DFT results

Calculations on GaZn2AgO4 (C2) with r2SCAN meta-GGA yield a median optical transition energy of 6.042 eV and an E − E(I-42m ordering) of 16.77 meV atom⁻¹.

Calculations on PtPd4Te (C2/m) with MGGAC yield a N(E) within ~0.2 eV of EF of 0.737 states/eV per atom.

Calculations on Al4CoU (P-62m) (+3% uniaxial strain along [0001]) with DFT (PBEsol) yield a volume of 16.2 Å^3/atom. In the lab, unstrained Al4CoU (P-62m) shows a volume of 16.61 Å³/atom (293 K, diffraction).

With r2SCAN+rVV10, we obtain for PbZnGe4N2 (P-6m2) a lattice parameter a of 3.075 Å, a lattice parameter c of 17.19 Å, a crystal density of 6.973 g/cm3 and a mean nearest-neighbor separation of 2.356 Å.

With DFT (PBEsol), we obtain for ordered CdS0.2Se0.2Te0.6 (R3m) (remark: doubtful: the gap is so narrow that the bands may be crossed or inverted) a theoretical E_gap of 0.11 eV.

Calculations on ordered CaAuGa1.5Al0.5 (Cm) (+1.2% uniaxial strain along [100]) with r2SCAN meta-GGA yield a volume of 19.8 Å^3/atom.

Calculations on Ni7V (Fm-3m) with PBEsol+DMFT yield a largest lasting magnetic moment of any d shell in the paramagnetic regime of 0.344 Bohr magnetons, a largest instantaneous d-electron local moment of 1.941 Bohr magnetons and a m*/m_band of 1.855.

With DFT (PBEsol), we obtain for CaMg2AsSb (P3m1) a lattice parameter a of 4.491 Å, a lattice parameter c of 7.262 Å, a crystal density of 3.736 g/cm3 and a mean nearest-neighbor separation of 2.801 Å.

Calculations on LaSrO4 (C2/m) (C2/m order with 54% unlike pairs) with DFT (PBEsol) yield a formation energy of -2.39 eV atom⁻¹.

With MACE-MPA-0+D3(BJ) (machine-learned potential), we obtain for HfAgScSe4 (Imma) (remark: without LO-TO splitting) a highest phonon wavenumber at q = 0 (without LO–TO splitting) of 255 cm^-1.

Calculations on Nb4TiTaGe4 (P4/m) (+0.75% biaxial strain in the (110) plane) with r2SCAN meta-GGA yield a N(E) within ~0.2 eV of EF of 0.506 states/eV per atom, an elastic strain energy of 1.851 meV atom⁻¹ and a mean in-plane normal stress in the tension-positive convention of 2.507 GPa.

Calculations on AlZnMg2 (P21/m) (P21/m order with 100% unlike pairs) with DFT-LDA (remark: doubtful: it includes the strain energy of another functional's geometry) yield an E − E(Amm2 ordering) of -2.266 meV atom⁻¹.